Computed values

Compound & Symmetry & System & Theory & Remark & Top optical phonon [cm⁻¹] & expt. \\
\hline
CoPd$_{3}$ & No. 123 & (001)-plane biaxial strain: -2% & HSE06 hybrid DFT & without LO-TO splitting & 243 & - \\
Cs$_{2}$CoS$_{2}$F & No. 164 & +2.25% strain applied along the [0001] axis & r2SCAN meta-GGA & without LO-TO splitting & 332 & - \\
Pb$_{2}$SbBr & No. 166 & - & PET-OMAD-S (machine-learned potential) & without LO-TO splitting & 111 & - \\
Cd$_{3}$Pb$_{2}$STe$_{4}$ & No. 160 & in the unit cell of Cd$_{3}$Hg$_{2}$STe$_{4}$ & r2SCAN meta-GGA & without LO-TO splitting & 217 & - \\
α-cristobalite-like CO$_{2}$ & No. 92 & - & DFT (PBEsol) & without LO-TO splitting & 1246 & CO2 (alpha-CO2 (cubic), Pa-3): highest zone-centre phonon = 2344 cm⁻¹ (film, 65 K, infrared transmission spectroscopy) \\
Pt$_{2}$CoAl$_{3}$ & No. 123 & +1.5% strain along the [110] axis, no transverse cell relaxation & DFT (PBEsol) & without LO-TO splitting & 340 & - \\
K2PtAs2 & Cmcm & - & r2SCAN meta-GGA & without LO-TO splitting & 289 & - \\
BaPt2As & I-42d & -2% uniaxial strain along [110] & r2SCAN meta-GGA & without LO-TO splitting & 316 & - \\
KSe & No. 194 & - & DFT-LDA & without LO-TO splitting & 255 & - \\
chalcopyrite MgSiP2 & I-42d & -1% uniaxial strain along [110] & r2SCAN meta-GGA & without LO-TO splitting & 482 & - \\
Li$_{2}$TaNbO$_{6}$ & No. 44 & - & r2SCAN meta-GGA & without LO-TO splitting & 970 & - \\
Mg4Cd2TeSe5 & P1 & -2% uniaxial strain along [001] & r2SCAN meta-GGA & without LO-TO splitting & 298 & - \\
HfAuLi$_{2}$ & No. 216 & in the unit cell of HfAuZn$_{2}$ & DFT (PBEsol) & without LO-TO splitting & 402 & - \\
Ti$_{2}$Ni & No. 139 & - & HSE06 hybrid DFT & without LO-TO splitting & 328 & - \\
ZnTe & No. 216 & +1.5% strain applied along the [111] axis & r2SCAN meta-GGA & without LO-TO splitting & 175 & unstrained ZnTe (zinc blende, F-43m): highest zone-centre phonon = 177 cm⁻¹ (single crystal, 300 K, off-resonance Raman) \\
1T-PtS$_{2}$ & No. 164 & (10$\bar{1}$0)-plane biaxial strain: +1.5% & optB88-vdW & without LO-TO splitting & 326 & PtS2 (P-3m1): highest zone-centre phonon = 343 cm⁻¹ (film, Raman) \\